When Sr3TiAl2O9 (P-3m1) (+1% biaxial strain in the (0001) plane) is calculated with SG4, the mean density of states in a window of roughly ±0.4 eV centred on EF is 0.564 states/eV per atom, the E_strain is 2.165 meV atom⁻¹ and the mean in-plane stress (negative in compression) is 3.255 GPa. When Cd7STe6 (R-3m) is calculated with r2SCAN+rVV10+SOC (remark: doubtful), the mean density of states in a window of roughly ±0.4 eV centred on EF is 0.329 states/eV per atom. When Co2Mo2W (I4mm) is calculated with HSE06, the mean density of states in a window of roughly ±0.4 eV centred on EF is 0.393 states/eV per atom, the spin polarisation of the electronic states near the Fermi level is -9.20 % and the largest on-site spin moment is 1.788 μ_B. We ran optB86b-vdW on Zn3CoMg2 (R-3m) and found that its mean density of states in a window of roughly ±0.4 eV centred on EF is 0.482 states/eV per atom. When In (Cmcm) is calculated with r²SCAN, the mean density of states in a window of roughly ±0.4 eV centred on EF is 0.455 states/eV per atom, the free-carrier plasma energy averaged over all directions is 10.26 eV and the (ρλ)_avg over directions is 7.363 10⁻¹⁶ Ω m². As measured, In (I4/mmm) has a plasma energy of 10.9 eV (unrestricted Drude plus two-Lorentz fit). We ran HSE06 on TaPt (P4/mmm) and found that its mean density of states in a window of roughly ±0.4 eV centred on EF is 0.400 states/eV per atom and its maximum phonon frequency at Γ (simulation cell) is 207.9 cm-1. We ran SG4 on TiNbCo2NiAl (C2/m) and found that its mean density of states in a window of roughly ±0.4 eV centred on EF is 0.942 states/eV per atom. When AlB2P3 (P3m1) (at 5 GPa) is calculated with mTASK, the mean density of states in a window of roughly ±0.4 eV centred on EF is 0.056 states/eV per atom. When NiBiSe (Pmn21) is calculated with r2SCAN+rVV10, the mean density of states in a window of roughly ±0.4 eV centred on EF is 0.519 states/eV per atom. We ran MS-B86bl on AuIrFe2 (C2/m) and found that its mean density of states in a window of roughly ±0.4 eV centred on EF is 0.764 states/eV per atom, its spin polarisation of the electronic states near the Fermi level is -36.78 % and its largest on-site spin moment is 3.123 μ_B. We ran r²SCAN on Ti3FeRh2 (P4/mmm) and found that its mean density of states in a window of roughly ±0.4 eV centred on EF is 0.812 states/eV per atom. When D019 WIr3 (P63/mmc) is calculated with r²SCAN, the mean density of states in a window of roughly ±0.4 eV centred on EF is 0.537 states/eV per atom. We ran LDA on Ba3Sn2PbO9 (P-3m1) and found that its mean density of states in a window of roughly ±0.4 eV centred on EF is 0.288 states/eV per atom. When CoFeTiSi (I-4m2) is calculated with TM, the mean density of states in a window of roughly ±0.4 eV centred on EF is 0.451 states/eV per atom, the spin polarisation of the electronic states near the Fermi level is 93.90 % and the largest on-site spin moment is 0.622 μ_B. We ran PBEsol on Zn3Pd2Sc (P4mm) and found that its mean density of states in a window of roughly ±0.4 eV centred on EF is 0.439 states/eV per atom. We ran r²SCAN on GaFeGe (P4/nmm) and found that its mean density of states in a window of roughly ±0.4 eV centred on EF is 0.506 states/eV per atom and its maximum phonon frequency at Γ (simulation cell) is 310.4 cm-1. When Nb2CN (Amm2) is calculated with r2SCAN+rVV10, the mean density of states in a window of roughly ±0.4 eV centred on EF is 0.362 states/eV per atom. We ran r²SCAN on Zr2Fe2Ga (C2/m) and found that its mean density of states in a window of roughly ±0.4 eV centred on EF is 0.737 states/eV per atom and its maximum phonon frequency at Γ (simulation cell) is 325.9 cm-1. We ran WC on TaSnZrSe4Te2 (Cm) and found that its mean density of states in a window of roughly ±0.4 eV centred on EF is 0.372 states/eV per atom. When ZnNiV3Ti (I4/mmm) is calculated with r²SCAN, the mean density of states in a window of roughly ±0.4 eV centred on EF is 0.985 states/eV per atom and the maximum phonon frequency at Γ (simulation cell) is 332.9 cm-1. When Hg3Mg3S4Se2 (P4mm) is calculated with optB88-vdW, the mean density of states in a window of roughly ±0.4 eV centred on EF is 0.246 states/eV per atom. We ran PBEsol on TiNb3Ta2C6 (P3m1) and found that its mean density of states in a window of roughly ±0.4 eV centred on EF is 0.332 states/eV per atom, its Hill-averaged shear modulus GH is 218.4 GPa, its Young's modulus (Voigt–Reuss–Hill average) is 533.0 GPa, its second-order elastic constant C11 is 597.4 GPa, its second-order elastic constant C12 is 163.8 GPa and its second-order elastic constant C13 is 195.1 GPa. When Ti3Ta2NbCu3Ru3 (Cmm2) is calculated with r2SCAN+rVV10, the mean density of states in a window of roughly ±0.4 eV centred on EF is 0.625 states/eV per atom. We ran r²SCAN on HfLaBa2O6 (C2/m) and found that its mean density of states in a window of roughly ±0.4 eV centred on EF is 0.897 states/eV per atom.